## Pb6W2O10Br3Cl (space group Amm2), +1% uniaxial strain along [001]
PBE results
hole mass (harmonic mean over directions): 0.960 m_e
energy relative to the unstrained cell: 0.091 meV/atom
uniaxial stress, positive in tension: 0.267 GPa

## Mo₃Ag (space group Pm-3m, No. 221)
EAM (force field) results
remark: without LO-TO splitting
top optical phonon: 204 cm-1

## Ni₂CuZn₃ (space group P4/mmm, No. 123), +1% (110) biaxial strain
PET-OMat-S (machine-learned potential) results
volume: 12.5 Å³/atom

## Mg₂SnTiO₆ (space group P4mm, No. 99)
PBE results
remark: doubtful
hole mass (harmonic mean over directions): 4.259 m_e

## TiNiCuGa (space group P4mm, No. 99)
MACE-MPA-0 (machine-learned potential) results
shear modulus (Hill average): 33.16 GPa
Young's modulus (Hill average): 91.29 GPa
elastic constant C11: 134.3 GPa
elastic constant C12: 120.6 GPa
elastic constant C13: 105.4 GPa
elastic constant C33: 181.3 GPa

## SrSnZr2O6 (space group Pmm2)
SevenNet-l3i5 (machine-learned potential) results
remark: without LO-TO splitting
top optical phonon: 690 cm-1

## Sn₂GeSeTe₂ (space group P-3m1, No. 164)
PBE results
lattice constant a: 4.347 Å
lattice constant c: 10.65 Å
density: 6.139 g/cm³
mean distance to the nearest neighbour: 3.027 Å
shortest distance from Sn to its first shell of neighbours: 3.034 Å
longest distance from Sn to its first shell of neighbours: 3.172 Å

## C49 TiSi2 (space group Cmcm), +0.75% biaxial strain in the (001) plane
PBEsol results
energy relative to the unstrained cell: 1.160 meV/atom
mean in-plane stress, positive in tension: 1.981 GPa

## lanthanum hexaboride (LaB₆) (space group Pm-3m, No. 221)
PBEsol+SOC results
volume: 10.1 Å³/atom
experiment: volume 10.26 Å³/atom (diffraction)

## niobium ditelluride (NbTe₂), 2D slab
PBE results
lowest optical phonon at the zone centre (negative if imaginary): 90.43 cm⁻¹

## PbSi₂Ge₃ (space group I-4m2, No. 119), ordered variant in Imm2
PBE results
density of states within about 0.4 eV of the Fermi level: 0.134 states/eV per atom
energy relative to the I-4m2 order: 0.000 meV/atom

## Au5Sb (space group R32)
LDA results
energy of formation: 0.02 eV/atom

## SiGe₂C (space group P-4m2, No. 115), +0.5% strain applied along the [100] axis
GFN1-xTB (tight binding) results
lowest optical phonon at the zone centre (negative if imaginary): 84.18 cm⁻¹

## K₂FeTe₂O₆ (space group C2/m, No. 12)
PBE+U results
largest spin moment on one atom: 3.750 μB

## MgB₂Ge₂ (space group Pnnm, No. 58)
r2SCAN results
remark: doubtful
density of states within about 0.2 eV of the Fermi level: 0.090 states/eV per atom

## ordered GaAs₀.₇₅P₀.₂₅ (space group Cm, No. 8), (001) biaxial strain, ε_∥ = -3%, ε_⊥ = 0
HSE06@PBE results
computed band gap: 1.56 eV
experiment: GaAs0.75P0.25 (alloy, F-43m): band gap 1.72 eV (film, photoluminescence)

## AgAu2Sb (space group R-3m), at 4.5 GPa
PET-OMat-S (machine-learned potential) results
volume: 19.3 Å³/atom

## Al5BN6 (space group R3), +2.4% uniaxial strain along [0001]
PBEsol results
mean transverse strain: -0.452 %

## SnSSe (space group R3m)
rev-vdW-DF2 results
remark: doubtful: it relaxed to a cell whose proportions differ from the given one's by over 8%
volume: 24.1 Å³/atom

## Sn3GeSSe7, sheet, +2% biaxial strain in its plane
PBEsol results
remark: doubtful
mean electron mass: 0.36 m_e

## ScAlO3 (space group R3m)
r2SCAN results
computed band gap: 4.54 eV

## W₃VS₈ (space group Pmm2, No. 25), +1.6% strain applied along the [100] axis
GFN1-xTB (tight binding) results
volume: 16.7 Å³/atom

## CsLiCuF₄ (space group P4/mmm, No. 123)
HSEsol results
net moment: 0.14 μB/atom

## ordered Hf₀.₅Ti₀.₅Si (space group P2₁/m, No. 11)
PBE results
volume: 16.2 Å³/atom